First-principles data

CoFeBaAs2 (#119) (+1% biaxial strain in the (001) plane) was studied in PET-OMat-S (machine-learned potential), where its V/N equals 20.1 Å3/atom.
Within r2SCAN, Al3Nb3C5 (#194) is found to have a V/N of 11.2 Å3/atom.
Within LDA, GaScYN3 (#44) is found to have a V/N of 11.5 Å3/atom.
SnAl (#187) (-3% uniaxial strain along [0001]) was studied in r2SCAN, where its V/N equals 24.3 Å3/atom.
Within SevenNet-0 (machine-learned potential), NaNbO2 (P-6m2) is found to have a V/N of 12.6 Å3/atom. As measured, NaNbO2 (P63/mmc) has a volume of 11.01 Å³/atom (diffraction).
RuTiSr2O6 (#123) (at 2 GPa) was studied in PBE, where its V/N equals 12.1 Å3/atom.
Ga2In4P3Sb2As (#8) was studied in PET-OMAD-S (machine-learned potential), where its V/N equals 26.6 Å3/atom.
Within PBE, Ga2PAs (#6) (Pm order with 44% unlike pairs) is found to have a V/N of 22.6 Å3/atom.
Within PET-OMat-S (machine-learned potential), PdCo2Ni (P4/mmm) is found to have a V/N of 12.1 Å3/atom.
Within PBEsol, InLiO (P4/mmm) (+4.5% biaxial strain in the (110) plane) is found to have a V/N of 13.8 Å3/atom.
WVN2 (#25) (at 2.5 GPa) was studied in PBEsol, where its V/N equals 9.2 Å3/atom.
Al2Ta3Ti3C4 (#156) (-1% biaxial strain in the (10-10) plane) was studied in PBE, where its V/N equals 12.8 Å3/atom.
Within SevenNet-l3i5 (machine-learned potential), Si8C5Ge3 (Pm) (at 10 GPa) is found to have a V/N of 13.0 Å3/atom.
Within PBEsol, Nb3Ta3C2N4 (#164) is found to have a V/N of 10.7 Å3/atom.
Within PBEsol, tausonite (strontium titanium trioxide) is found to have a V/N of 11.8 Å3/atom. In experiments on it, the volume is 11.85 Å³/atom (diffraction).
Sn2SeTe (#123) (+1.5% biaxial strain in the (100) plane) was studied in r2SCAN, where its V/N equals 30.5 Å3/atom.
Within PBEsol, TeSe3 (#123) is found to have a V/N of 24.1 Å3/atom.
3R-gallium monoselenide (+0.75% biaxial strain in the (0001) plane) was studied in MACE-MPA-0+D3(BJ) (machine-learned potential), where its V/N equals 24.8 Å3/atom. In the lab, unstrained GaSe (P63/mmc) shows a volume of 24.13 Å³/atom (diffraction).
B2 MgAu (Pm-3m) (+3% biaxial strain in the (111) plane) was studied in r2SCAN, where its V/N equals 18.2 Å3/atom. When unstrained MgAu (Pm-3m) is measured, the volume is 17.48 Å³/atom (diffraction).
CdZnSSe (#6) (-2% uniaxial strain along [010]) was studied in PET-OMAD-S+D3(BJ) (machine-learned potential), where its V/N equals 22.6 Å3/atom.
Ga5Al3O12 (#1) was studied in MACE-MPA-0 (machine-learned potential), where its V/N equals 9.2 Å3/atom.
Within PBE, L10 AgAu (-0.5% biaxial strain in the (100) plane) is found to have a V/N of 17.7 Å3/atom.
PdPtCoFe9 (#6) was studied in PET-OMat-S (machine-learned potential), where its V/N equals 12.6 Å3/atom.
InCoMnNb (#216) was studied in PBEsol, where its V/N equals 14.1 Å3/atom.
ZrHf2CAs (#160) was studied in PBEsol, where its V/N equals 17.3 Å3/atom.
Within PBE, BiLiS2 (#123) is found to have a V/N of 21.9 Å3/atom.
TaNb5N6 (R32) (at 3 GPa) was studied in PET-OMat-S (machine-learned potential), where its V/N equals 11.0 Å3/atom.
Within PBEsol, zinc-blende manganese mononitride (-2% biaxial strain in the (110) plane) is found to have a V/N of 9.2 Å3/atom.
Nb2Se5 (Cmmm) was studied in SevenNet-l3i5 (machine-learned potential), where its V/N equals 30.3 Å3/atom.
Within r2SCAN, W2NbTaAs8 (#8) is found to have a V/N of 17.6 Å3/atom.
Within CHGNet 0.3.0 (machine-learned potential), Cd4P6ICl (#5) (-0.8% biaxial strain in the (010) plane) is found to have a V/N of 24.1 Å3/atom.
Within CHGNet 0.3.0 (machine-learned potential), MnFePd6 (Fm-3m) (+3% biaxial strain in the (001) plane) is found to have a V/N of 15.0 Å3/atom.